DFT-PBE gives Ti3AlN4 in C2/m (at the lattice parameters of Sc3AlN4) a mean nearest-neighbour distance of 2.162 Å and an avg. NN distance at the Ti site (6 neighbors) of 2.233 Å. DFT (r2SCAN) predicts that SnCd2Se2Te in P3m1 (external pressure of 6 GPa) has a density of states within about 0.2 eV of the Fermi energy of 0.130 states/eV per atom. PBE0@PBE predicts that CSi3O8 in Fmm2 has a calculated minimum direct energy gap of 7.944 eV. DFT-PBE predicts that TlAg2AsO4 in I-42m has an electron effective mass m* of 0.58 mₑ. PET-OMAD-S (machine-learned potential) gives Pd2ZnBi in Fm-3m a min. optical phonon freq. at Γ (imag. as negative) of 79.17 cm^-1. DFT-PBE predicts that Sc5N4P in I4/m (biaxial ε∥ = +0.75%, (001) plane) has a calculated VBM–CBM gap of 0.00 eV. In experiments on GaAs (F-43m), the volume is 22.59 Å³/atom (diffraction). GFN1-xTB (tight binding) predicts that zinc-blende gallium(III) arsenide has a cell volume per atom of 24.1 A^3/atom. DFT-PBE predicts that Sr2MnMoO6 in Fm-3m (at 4.5 GPa) (remark: doubtful) has a magnetic moment per atom of 0.11 μB per atom. DFT-PBE gives BaPbRu2O6 in Imm2 a formation energy from the elements of -1.33 eV per atom. PBE+D3(BJ) gives SnSbCl in P3m1 (external pressure of 4 GPa) a unit-cell edge length a of 4.238 Å, a length of lattice vector c of 5.218 Å, a mass per unit volume of 5.647 g/cm3, a mean nearest-neighbour distance of 2.870 Å, a distance from tin to the closest atom in its first coordination shell of 2.784 Å and a longest Sn bond length in the first coordination shell of 3.040 Å. DFT-PBE gives Co4Ni3Cu in Pmmm (external pressure of 6 GPa) a cell volume per atom of 10.7 A^3/atom. DFT (r2SCAN) gives Ti3WGe8 in Amm2 a formation energy from the elements of -0.07 eV per atom.